First-principles data

Crystal, Symmetry, System, measured, Functional, Remark, Result
HfPd6Zn5, Cmmm, "(010) surface, 12.0 Å film", -, GGA-PBEsol, doubtful, density of electronic states g(E) within roughly 0.2 eV on either side of the Fermi level 0.550 states/eV per atom
Si, Ia-3, "Cd substituting for Si, 1 in 64", -, vdW-DF3-opt2, doubtful: it includes the strain energy of another functional's geometry, substitution energy E_sub 1.18 eV
Hf5PtZn4, P4/mmm, -, -, HISS, -, density of electronic states g(E) within roughly 0.4 eV on either side of the Fermi level 0.384 states/eV per atom
LaGaAl3 (1 0 0), I4mm, 4.3-Å-thick slab, -, r²SCAN, -, work function Φ 4.15 eV
Ba4Sn2Bi5, P-1, "neutral Sn monovacancy, supercell size: 33 atoms", -, HSE, -, density of electronic states g(E) within roughly 0.4 eV on either side of the Fermi level 0.385 states/eV per atom
In4GaTe3Se2 (0 1 0), R3m, 4.2-Å-thick slab, -, r²SCAN, doubtful: it includes the strain energy of another functional's geometry, specific surface energy 0.15 J m⁻²
Ba7Al13, P-3m1, "La substituting for Ba (site 2 of 4), 1 in 14", -, HSE, -, density of electronic states g(E) within roughly 0.4 eV on either side of the Fermi level 0.384 states/eV per atom
LN-type ZnSnO3, -, "Na substitutional on Sn, dopant: Na, 25%", undoped ZnSnO3 (R3c): band gap 3.4 eV, HSE, -, calculated max. energy gap near EF 1.748 eV; calculated HOMO-LUMO energy gap ΔEHL 0.000 eV; net spin magnetic moment per cell 3 μ_B; highest spin magnetic moment among all atomic sites 0.465 μ_B
CoAlGe (1 0 0), P4/nmm, 11.7-Å-thick slab, -, PBEsol+DMFT, -, long-time d-shell moment in the paramagnet (maximum over sites) 0.208 μ_B; maximum instantaneous local moment of a d shell 1.365 μ_B; mass enhancement m*/m 1.354
Ge2SbTe4 (1 1 0), C2/m, 11.6-Å-thick slab, -, HSE, -, calculated bandgap 0.00 eV
AsP3, -, two-dimensional crystal, -, GGA-PBEsol, doubtful, ionization energy 5.66 eV
Ba3CaGa3, P63/mmc, "neutral Ga interstitial, 42-atom cell", -, mBEEF, -, density of electronic states g(E) within roughly 0.4 eV on either side of the Fermi level 0.571 states/eV per atom
NbPd3Zn2, P4/mmm, "Ta substitutional on Nb, substitution level 1/4", -, GGA-PBEsol, -, substitution energy E_sub 0.01 eV
MnHgTe2, R-3m, -, -, LDA, doubtful: it includes the strain energy of another functional's geometry, formation enthalpy -0.08 eV atom⁻¹
CsSnSbBr6 (11-20), P312, 7.4-Å-thick slab, -, HSE, -, ionization energy 6.88 eV
Sc6P2S3O, P-1, "neutral Sc vacancy (next to 3 P and 3 S), 36-atom cell, from the pure elements", -, r2SCAN+D3(BJ)-ATM, -, E_f 2.92 eV
Pt5SnP, P4/mmm, "neutral Pt monovacancy (12-fold site), 28-atom supercell, elemental reference states", -, PET-MAD-S 1.6 (machine-learned potential), -, E_f 0.54 eV
Ti2Co3Al2, R3m, -, -, EAM (force field), doubtful: it relaxed to a cell whose proportions differ from the given one's by over 8%, bulk modulus 114 GPa
carlfriesite (CaTe3O8), -, -, "a = 12.576 Å (single crystal, single-crystal X-ray diffraction, on the paper's own axes)", HSE, -, unit-cell parameter a 12.67 Å; unit cell dimension b 5.746 Å; c 9.981 Å; interaxial angle β in the conventional cell 115.8 degrees
orthorhombic BaCu2Se2 (0 1 0), -, 8.3-Å-thick slab, -, r²SCAN, -, conduction band minimum below the vacuum level 2.54 eV
Cd2ZnSeTe2 (0 1 0), Cm, 8.8-Å-thick slab, -, GGA-PBEsol, -, ionization energy 5.41 eV
Ta7NbPb, Imm2, -, -, HSE, "doubtful: the cells may differ in a second way, such as a distortion that only some of them made, so their differences needn't come from the stated change", density of electronic states g(E) within roughly 0.4 eV on either side of the Fermi level 0.608 states/eV per atom; Nb8Pb–Ta8Pb mixing energy (I4/mmm endmembers as reference) -10.78 meV/atom
LaIr2SnSb, Cmme, "In substitutional on Sn, substitution level 1/6", -, optB88-vdW, doubtful: it includes the strain energy of another functional's geometry, substitution energy E_sub -0.06 eV
Al3PAs2, P6_3mc, "Si substitutional on As (site 1 of 2), substitution level 1/16", -, r2SCAN0, doubtful, net spin magnetic moment per cell 0.000 μ_B; highest spin magnetic moment among all atomic sites 0.000 μ_B
Mo8Ga40Ge, R-3, "neutral B interstitial, supercell size: 49 atoms", -, HSE, -, calculated HOMO-LUMO energy gap ΔEHL 0.000 eV
Zr6Zn5In (0 0 1), Immm, 19.6-Å-thick slab, -, HSE, -, calculated bandgap 0.00 eV
cubic ZrC, -, "Ag substitutional on Zr, substitution level 1/16", -, r2SCAN+D3(BJ)-ATM, -, density of electronic states g(E) within roughly 0.4 eV on either side of the Fermi level 0.205 states/eV per atom
Hf2ZrNi4Si4, C2/m, "neutral Si self-interstitial, supercell size: 33 atoms", -, BEEF-vdW, -, density of electronic states g(E) within roughly 0.4 eV on either side of the Fermi level 0.410 states/eV per atom
Al5N3As2, C2, -, -, GGA-PBEsol, -, electron effective mass m* 0.28 m0
Sc8S4AsSe7, C2, pair in the far arrangement, -, r²SCAN, -, unit-cell parameter a 16.63 Å; unit cell dimension b 11.63 Å; c 12.32 Å; minimum distance between the two arsenic atoms 6.427 Å
BaPdAg2Ga4, R-3m, -, -, MACE-MPA-0 (machine-learned potential), without LO-TO splitting, highest-frequency Γ mode without LO–TO splitting 138 1/cm
La4InCl5, P-1, "Se substituting for Cl (site 2 of 3), 1 in 20", -, HSE, -, density of electronic states g(E) within roughly 0.4 eV on either side of the Fermi level 0.311 states/eV per atom